Task: estimate the DFT-r2SCAN result for orthorhombic K1 Na1 O4 Te1 in Pmc2<sub>1</sub>.
Answer: volume per atom 14.7 Å³/atom

Task: estimate the DFT-HSE06 result for orthorhombic Ag2 Ca3 Na1 Sb3 in Amm2.
Answer: volume per atom 26.1 Å³/atom

Q: What does DFT-r2SCAN give for tetragonal Au2 Zn1 Zr1 in P4/mmm?
A: The volume per atom is 17.6 Å³/atom.

Q: What does r²SCAN+rVV10 give for ThRh3B2 in P6/mmm?
A: The volume per atom is 13.5 Å³/atom.

Task: estimate the r²SCAN+rVV10 result for cubic Al3 Ga1 Pt2 in Pn-3m.
Answer: volume per atom 17.1 Å³/atom

Q: What does DFT-r2SCAN give for zinc-blende boron monoarsenide?
A: The volume per atom is 13.7 Å³/atom.
When it is measured, the volume is 13.63 Å³/atom (diffraction).

Task: estimate the DFT-r2SCAN result for tetragonal As8 O4 in I-42m.
Answer: volume per atom 21.7 Å³/atom

Task: estimate the DFT-r2SCAN result for trigonal Al1 N5 Zr4 in P3m1.
Answer: volume per atom 11.9 Å³/atom